{"formula": "Ti4Mn", "sg": "No. 87", "xc": "r2SCAN", "volume [Å³ per atom]": 15.6}
{"formula": "bct Si", "sg": "I4/mmm", "case": "+0.75% uniaxial strain along [001]", "xc": "spline MEAM (force field)", "volume [Å³ per atom]": 20.8, "observed": "unstrained Si (Fd-3m): volume = 20.02 Å³/atom (diffraction)"}
{"formula": "MnFe2Co3", "sg": "No. 123", "xc": "HSE06", "remark": "without LO-TO splitting", "highest Γ-point phonon frequency [cm^-1]": 307}
{"formula": "IrCu", "sg": "No. 129", "xc": "PBEsol", "volume [Å³ per atom]": 12.8}
{"formula": "WRu2Cu", "sg": "No. 225", "xc": "r2SCAN", "wavenumber of the lowest-lying optical phonon at the Brillouin zone centre (negative if imaginary) [cm^-1]": 141.1}
{"formula": "Y4Al2O", "sg": "I4/mmm", "xc": "PBEsol", "remark": "doubtful", "basal-plane resistivity due to electron-phonon scattering at room temperature [uOhm cm]": 97.12, "e-ph resistivity at room temperature (I ∥ c) [uOhm cm]": 80.98, "electron-phonon coupling constant λ": 0.384, "mean free path of electrons at room temperature [nm]": 4.081}
{"formula": "half-Heusler TiPtGe", "sg": "F-43m", "case": "at 3 GPa", "xc": "PET-OMat-S (machine-learned potential)", "average lattice thermal conductivity at room temperature [W/m-K]": 23.99, "lattice thermal conductivity (κxx + κyy + κzz)/3 at room temperature with one isotope per element [W/m-K]": 24.74}
{"formula": "TiPtAg", "sg": "No. 107", "xc": "r2SCAN", "volume [Å³ per atom]": 16.2}
{"formula": "ScSbSe3", "sg": "No. 11", "case": "uniaxially strained by -2% along [100]", "xc": "r2SCAN+D3(BJ)", "lattice constant a [Å]": 6.856, "b [Å]": 3.902, "c [Å]": 9.706, "crystallographic density Dx [g/cm^3]": 5.162, "nearest-neighbor distance averaged over all atoms [Å]": 2.670, "shortest Sc–neighbor distance in the first coordination shell [Å]": 2.698}
{"formula": "In3AlP3As", "sg": "No. 38", "xc": "LDA", "computed Eg [eV]": 0.84}
{"formula": "Ti2Sn3S7Se3", "sg": "No. 156", "xc": "rVV10", "modulus of rigidity (Hill average) [GPa]": 20.51, "isotropic Young's modulus in the Voigt–Reuss–Hill (VRH) scheme [GPa]": 52.03, "C11 [GPa]": 114.8, "C12 [GPa]": 33.30, "C13 [GPa]": 15.34, "C33 [GPa]": 36.72}
{"formula": "ordered Zr0.5Hf0.5Zn2", "sg": "No. 216", "case": "in the ZrTiZn4 lattice", "xc": "PBEsol", "remark": "without LO-TO splitting", "highest Γ-point phonon frequency [cm^-1]": 302}
{"formula": "Sn3Se2Te", "sg": "No. 11", "xc": "PBEsol", "volume [Å³ per atom]": 27.8}
{"formula": "LiIrSe2", "sg": "No. 166", "case": "under biaxial strain of -1.5% in the (11-20) plane", "xc": "PET-OMAD-S (machine-learned potential)", "volume [Å³ per atom]": 17.6}
{"formula": "Ti2ZrS4Se2", "sg": "No. 156", "case": "in the Hf2ZrS4Se2 lattice", "xc": "r2SCAN+D3(BJ)", "computed smallest direct gap [eV]": 0.305}
{"formula": "CuGaSn", "sg": "No. 216", "xc": "PET-OMAD-S (machine-learned potential)", "compression modulus [GPa]": 73}
{"formula": "Cu2ZnBr4", "sg": "P-42m", "case": "at 4.5 GPa", "xc": "HSE06", "volume [Å³ per atom]": 23.0}
{"formula": "VNi5", "sg": "No. 216", "xc": "PBEsol", "compression modulus [GPa]": 231}
{"formula": "Ni3PtAu4", "sg": "No. 166", "xc": "PBEsol", "volume [Å³ per atom]": 14.5}
{"formula": "BeCd4Se5", "sg": "No. 82", "xc": "PBEsol", "remark": "without LO-TO splitting", "highest Γ-point phonon frequency [cm^-1]": 452}
{"formula": "MgGaP", "sg": "No. 129", "xc": "LDA", "ΔEf [eV per atom]": -0.33}
{"formula": "Hf3S3Se2Te", "sg": "No. 146", "xc": "SCAN+rVV10", "volume [Å³ per atom]": 24.7}
{"formula": "Ti3Mg5", "sg": "No. 47", "case": "in the Ti3In5 lattice", "xc": "MACE-MPA-0 (machine-learned potential)", "remark": "without LO-TO splitting", "highest Γ-point phonon frequency [cm^-1]": 269}
{"formula": "LiAgPb2Br6", "sg": "No. 146", "xc": "SCAN", "remark": "doubtful: it includes the strain energy of another functional's geometry", "ΔEf [eV per atom]": -1.13}